Calculated properties

| crystal | symmetry | case | functional | remark | result | experiment |
|---|---|---|---|---|---|---|
| orthorhombic Fe₃Co | Immm, No. 71 | - | PBEsol | - | ΔEf -0.02 eV/atom | - |
| orthorhombic PdNiGeSi | Pmn2₁, No. 31 | - | MACE-MPA-0 (machine-learned potential) | without LO-TO splitting | highest phonon wavenumber at q = 0 (without LO–TO splitting) 371 1/cm | - |
| tetragonal TiNbRu₂(110) surface | P4/mmm, No. 123 | 4.4 Å slab | LDA | - | theoretical VBM–CBM gap 0.00 eV | - |
| L12 PdAu₃ | Pm3̄m, No. 221 | - | PBE | - | ΔEf -0.08 eV/atom | PdAu3 (alloy, Fm-3m): formation enthalpy -32 kJ/mol (298 K, direct reaction calorimetry) |
| orthorhombic PdSn₄ | Ccce, No. 68 | - | PBE | - | average volume per atom 24.9 Å³/atom | volume 23.55 Å³/atom (diffraction) |
| L12 Fe₃Pt(111) surface | Pm3̄m, No. 221 | 4.2 Å slab | PBE | doubtful: it includes the strain energy of another functional's geometry | surface energy σ 1.86 J/m^2 | - |
| monoclinic Sn₂Ge₃Se₃Te₂ | Cm, No. 8 | neutral Sn-on-Ge antisite (site 1 of 3), 30-atom host supercell | HSE06@PBE | doubtful: the step to a band edge, which was taken from another method's bands, may not hold here | theoretical HOMO-LUMO gap 0.196 eV | - |
| cubic MoRu₂Al | Fm3̄m, No. 225 | Ta atom occupying a Mo lattice site, on 1 of 8 sublattice sites | PBEsol | doubtful | DOS within ~0.4 eV of EF 0.668 states/eV per atom | - |